DFT results

4H polytype of SiC containing 10^20.26 Al dopant atoms/cm³ after 1700 °C growth in a 10^−1 bar hydrogen ambient with anion share 1 followed by annealing at 1200 °C | VASP (PBEsol with hybrid band edges) (remark: hydrogen from H2 or its compound with the anion, whichever gives it the lower chemical potential; in holes, at the solubility limit) | log10 of the doping limit in cm⁻³ 17.19
TaO(PO4) [P4/nmm] | PBEsol | magnetic moment 0.0 μB/atom
DyCoGe3 [I4mm] | r²SCAN (remark: 4f moments left out) | magnetic moment 0.0 μB/atom
CsZn2AlS4 [Ima2] | HSE06 | calculated min. direct gap 4.50 eV
TlNdTe4 (310) [P4/nbm] | r²SCAN+rVV10 (remark: 4f levels left out) | ionization potential (semilocal DFT) 4.26 eV | electron affinity χ from a semilocal functional 3.96 eV
Si: silicon with 1 B and 1 Si added, structure 5ab58b | Our DFT code (PBEsol) | energy relative to the initial configuration -0.12 eV
La2NiRu [Pm-3m] | r²SCAN | magnetic moment 0.0 μB/atom
Ti2SnH3 [P4/nmm] | r²SCAN | formation energy from the elements -0.4 eV/atom
KBr [Pm-3m] | an estimate of Eu²⁺'s light (r²SCAN+U ΔSCF and a learned potential's force constants, scaled to measurement) | predicted 5d → 4f emission energy Eem of Eu²⁺ 2.90 eV
InGeAsO6 [P312] | r²SCAN | V/N 10 Å3/atom
Sc2O2Se (01-11) [P-3m1] | r²SCAN | ionization energy calculated with the slab's functional 5.03 eV | χ (same functional as the slab calculation) 3.60 eV
Nb6Mo3O18(SeO3)4(SeO4)2 [Cm] | HSE06+D3 | magnetic moment 0.0 μB/atom
BaNiN [Pnma] | r²SCAN | magnetic moment 0.0 μB/atom
Mg4B6O13 [I-43m] | r²SCAN | magnetic moment 0.0 μB/atom
GaN–AlN alloy (32% AlN) doped with Zn to 10^15.5 cm⁻³, grown at 800 °C, anion share 0.9 and a hydrogen partial pressure of 10^−6 bar, with a post-growth anneal at 800 °C | VASP (PBEsol with hybrid band edges) (remark: hydrogen from H2 or its compound with the anion, whichever gives it the lower chemical potential) | thermal ionisation energy of the acceptor 1.02 eV
BaLaAl4 [P-3m1] | r²SCAN | mass per unit volume 4.40 g/cm3 | E_compound − E_competing phases 68 meV per atom | energy of cohesion 3.74 eV/atom | density of states at the Fermi energy 0.58 per eV per atom
CuAlGe (0001) [R-3m] | r²SCAN | electron work function 4.7 eV
Ba2AuI2 [R-3m] | rev-vdW-DF2 | magnetic moment 0.0 μB/atom
HfO2: polar orthorhombic HfO2 with 1 La, 1 O, 1 Y and 2 H added, and 2 Hf removed, in charge state −2, structure ff9621 | r²SCAN | energy relative to the initial configuration -0.79 eV
YCuSe2 [P3m1] | r²SCAN | V/N 23 Å3/atom
BaMo3B3 [Pm-3n] | PBEsol, harmonic | lowest Γ-point optical phonon frequency (PBEsol, negative if imaginary) -101 cm^-1 | PBEsol wavenumber of the highest mode at q = 0 with no LO-TO correction 689 cm^-1 | minimum phonon wavenumber over wave vectors that double the unit cell (DFT-PBEsol, negative when imaginary) -19 cm^-1 | GGA-PBEsol frequency of the leading phonon instability (negative, 0 if absent) -101 cm^-1 | PBEsol highest phonon frequency ω_max 697 cm^-1
OsSi (100) [Pm-3m] | PBE | electron work function 4.5 eV
Ca in 800 nm of Ga14In22N36, doped to 4e17 cm⁻³ | SRH generation in a device model with HSE06 levels and capture coefficients | log10 of the dark current density -15.0 A/cm²
1.6-micrometre layer of Al2Ga2As3P containing 1 × 10¹⁵ dopant atoms per cubic centimetre | diode avalanche simulation with ionisation coefficients from HSE06-matched PBE bands and PBE phonons | V_(BR) 68.9 V
AlIn3As4 at +1.35% strain | PBEsol | formation energy relative to the binaries 7.7 meV per atom
SrCu2O2 [I4_1/amd] | DD-r²SCANH with spin-orbit coupling | Eg^dir − Eg (DD-r2SCANH) 0.00 eV
CaIn2O2Cl4 [C2/m] | vdW-DF-cx | V/N 22 Å3/atom
CaPtAl4Si2 (001) [P4/mmm], another cut | r²SCAN | γ_surf 0.9 J m-2
FeCo2Ni [Fm-3m] | r²SCAN | formation energy from the elements 0.0 eV/atom
TlPbLaF6 [P-6] | r²SCAN | mass per unit volume 7.57 g/cm3 | E_compound − E_competing phases 8 meV per atom | energy of cohesion 4.83 eV/atom
H3CO–Si(NH)–O–Si–NH2 dimers | PBE | strain and steric energy 0.63 eV per dimer | E_ion 3.66 eV
Rb2CaMgCl6 [I4/m] | r²SCAN+rVV10 | mass per unit volume 2.77 g/cm3 | E_compound − E_competing phases 2 meV per atom | energy of cohesion 3.81 eV/atom